Computed values

Y2ScBiO6 in #146
functional: DFT-PBEsol
reciprocal of the direction-averaged inverse hole effective mass: 5.675 m_e

SrTl in Pm-3m
functional: PW91
mean atomic volume: 34.5 Å³ per atom
expt.: volume 32.92 Å³/atom (diffraction)

CoHf2 in #225
functional: SevenNet-0 (machine-learned potential)
mean atomic volume: 19.7 Å³ per atom

Cd2ZnS2Se in P3m1, +3.6% uniaxial strain along [11-20]
functional: SevenNet-0 (machine-learned potential)
mean atomic volume: 25.6 Å³ per atom

AlBN2 in #187, external pressure of 1.5 GPa
functional: PBE+D3(BJ)
ΔV/V_0: -5.000 %

CdI2-type iron(II) bromide in #164
functional: rev-vdW-DF2
mean density of states in a window of roughly ±0.2 eV centred on E_F: 0.957 states/eV per atom
mean Fermi velocity ⟨v_F⟩: 1.200 10⁵ m/s
near-E_F spin polarization: -100 %
largest local magnetic moment (spin contribution): 3.452 Bohr magnetons
expt.: ordered moment 4.2 μB (for Fe, 4.2 K)

CsRbGe2Cl6 in #6, ε_[100] = -1.6%, uniaxial
functional: DFT-PBEsol
largest Ge–ligand distance in the first coordination shell: 2.340 Å
average lateral strain: 0.570 %

WRuAl3 in #107
functional: PET-OMat-S (machine-learned potential)
elastic stiffness c11: 173.7 GPa
elastic stiffness c12: 194.7 GPa
elastic stiffness c13: 149.9 GPa
elastic stiffness c33: 196.8 GPa
elastic stiffness c44: 117.1 GPa

Fe3Co2Ni2 in #8, +4.5% biaxial strain parallel to (010), zero out-of-plane strain
functional: DFT-PBEsol
total density of states (TDOS) at E_F: 1.188 states/eV per atom
near-E_F spin polarization: -74.04 %
largest local magnetic moment (spin contribution): 2.734 Bohr magnetons
ΔE vs. the undeformed cell: 59.76 meV/atom
⟨σ_∥⟩ (tension positive): 17.15 GPa

Ge2SeTe in R-3m, at 0.5 GPa
functional: B3LYP
calculated min. direct gap: 1.096 eV

CuSO4 in Pnma
functional: DFT-PBEsol
mean density of states in a window of roughly ±0.4 eV centred on E_F: 0.260 states/eV per atom
near-E_F spin polarization: -51.72 %
largest local magnetic moment (spin contribution): 0.640 Bohr magnetons
expt.: ordered moment 0.8 μB (CuSO4 type, for Cu, neutron diffraction)

DyNbS4 in I-4m2
functional: DFT-PBEsol
lattice parameter a: 5.009 Å
lattice parameter c: 11.18 Å
density: 4.542 g/cm^3
average nearest-neighbour interatomic distance: 2.455 Å
shortest Dy nearest-neighbour distance: 2.536 Å
largest Dy–ligand distance in the first coordination shell: 2.725 Å